1. tetragonal HfTaNb$_{2}$N$_{4}$ (space group P4mm, no. 99): DFT (PBE) E$_{form}$ -1.17 eV/atom
2. theta-tantalum(III) nitride (space group P-6m2, no. 187), +2.25% uniaxial strain parallel to [1-100]: DFT (r2SCAN) lowest zone-center optical phonon frequency (negative if imaginary) 504.9 1/cm
3. rutile germanium(IV) oxide (space group P4$_{2}$/mnm, no. 136): DFT (PBEsol) elastic tensor component C$_{44}$ 141.7 GPa, Poisson's ratio ν$_{H}$ in the Hill approximation 0.258, polycrystalline longitudinal elastic wave velocity v$_{l}$ 8.132 km/s, transverse sound velocity v$_{t}$ of the polycrystalline aggregate 4.644 km/s, Debye temperature from elastic constants 727.3 K; vs experiment: C44 = 161.5 GPa (rutile structure, 298 K), Poisson's ratio = 0.26 (tetragonal), longitudinal speed of sound = 8.56 km/s (rutile, 293 K, Hill average of single-crystal elastic constants, ultrasonic pulse), transverse speed of sound = 4.902 km/s (rutile, 293 K, Hill average of single-crystal elastic constants, ultrasonic pulse), Debye temperature = 773.3 K (rutile, 293 K, from elastic constants, Hill average of single-crystal elastic constants, ultrasonic pulse)
4. rock-salt zinc monosulfide: PET-OMAD-S (machine-learned potential) relative energy vs. the sphalerite-type polymorph 270.0 meV/atom
5. cubic Al$_{4}$Sb$_{3}$As (space group P-43m, no. 215): revPBE+D3(BJ) hole eff. mass (directional harmonic avg.) 0.189 m_e
6. YScAlN3 (space group P3m1), -2% biaxial strain in the (0001) plane: DFT (PBEsol) volume 10.9 Å3/atom
7. breithauptite (nickel monoantimonide) (space group P6$_{3}$/mmc, no. 194), under 15 GPa: DFT (PBEsol) lowest zone-center optical phonon frequency (negative if imaginary) 167.0 1/cm, ρ$_{ab}$ (phonon-limited, 300 K) 5.713 uOhm cm, ρ$_{c}$ (phonon-limited, 300 K) 7.555 uOhm cm, electron-phonon mass enhancement parameter λ 0.232, electronic mean free path at room temperature 16.55 nm
8. Ca4Te3S (space group Pm-3m): DFT (PBEsol) volume 29.2 Å3/atom
9. tetragonal TaAgCo$_{2}$ (space group P4/mmm, no. 123), constrained to the TaRuCo$_{2}$ lattice: DFT (PBEsol) average nearest-neighbour interatomic distance 2.602 Å, average nearest-neighbor distance at the 12-coordinate Ag site 2.607 Å
10. trigonal Y$_{3}$TlZn$_{2}$ (space group P-3m1, no. 164): DFT (PBEsol) D$_{calc}$ 7.119 g/cm3, average nearest-neighbour interatomic distance 3.024 Å, lattice parameter a 5.086 Å, unit-cell parameter c 6.267 Å, average distance between Tl and its 8 nearest neighbours 3.146 Å, average distance between Zn and its 8 nearest neighbours 3.109 Å
11. rhombohedral RbLuTe$_{2}$ (space group R-3m, no. 166): DFT (PBEsol) Debye temperature from elastic constants 177.2 K
12. rock-salt lead monoselenide (space group Fm-3m, no. 225): GW (G₀W₀@PBEsol) calculated VBM–CBM gap 0.56 eV; vs experiment: band gap = 0.27 eV (approximate)
13. trigonal GaBP$_{2}$ (space group P3m1, no. 156): HSE06@PBE calculated VBM–CBM gap 1.02 eV
14. monoclinic MgZnSe$_{2}$ (space group Cm, no. 8): DFT (PBE) volume 25.2 Å3/atom
15. B2 TiRu, (110) plane strained biaxially by +3%, remaining dimensions unchanged: PET-OMat-S (machine-learned potential) lowest zone-center optical phonon frequency (negative if imaginary) 173.6 1/cm
16. trigonal BaSb$_{2}$O$_{6}$ (barium metaantimonate) (space group P-31m, no. 162): PBE0@PBE calculated E$_{g}$ (direct) 5.561 eV
17. IrO2 (space group P42/mnm): PET-OMAD-S (machine-learned potential) (remark: without LO-TO splitting) highest optical phonon frequency at Γ 774 1/cm; vs experiment: highest zone-centre phonon = 752 cm⁻¹ (rutile, Raman scattering)
18. In2AlNAs2 (space group I-4m2): DFT (PBEsol) (remark: without LO-TO splitting) highest optical phonon frequency at Γ 418 1/cm
19. zinc-blende aluminum monophosphide: PET-OMAD-S (machine-learned potential) compression modulus 83 GPa; vs experiment: bulk modulus = 95 GPa
20. NaCl-type lutetium monosulfide, (001) plane strained biaxially by +1.5%, remaining dimensions unchanged: DFT (PBEsol) intrinsic resistivity at 300 K 24.7 uOhm cm
21. trigonal MoVC (space group P3m1, no. 156), constrained to the TaVC lattice: DFT (PBEsol) average nearest-neighbour interatomic distance 2.064 Å, average nearest-neighbor distance at the 3-coordinate Mo site 2.118 Å
22. cubic W$_{3}$Ni (space group Pm-3m, no. 221): DFT (PBEsol) (remark: without LO-TO splitting) highest optical phonon frequency at Γ 227 1/cm
23. Ti$_{2}$AlN MAX phase, (0001)-plane biaxial strain: +0.5%: DFT (PBEsol) DOS within ~0.2 eV of E$_{F}$ 0.464 states/eV per atom, energy relative to the unstrained structure 0.656 meV/atom, avg. in-plane stress (+ = tension) 1.693 GPa
24. rhombohedral ScAlN$_{2}$ (space group R-3m, no. 166): DFT (PBEsol) compression modulus 233 GPa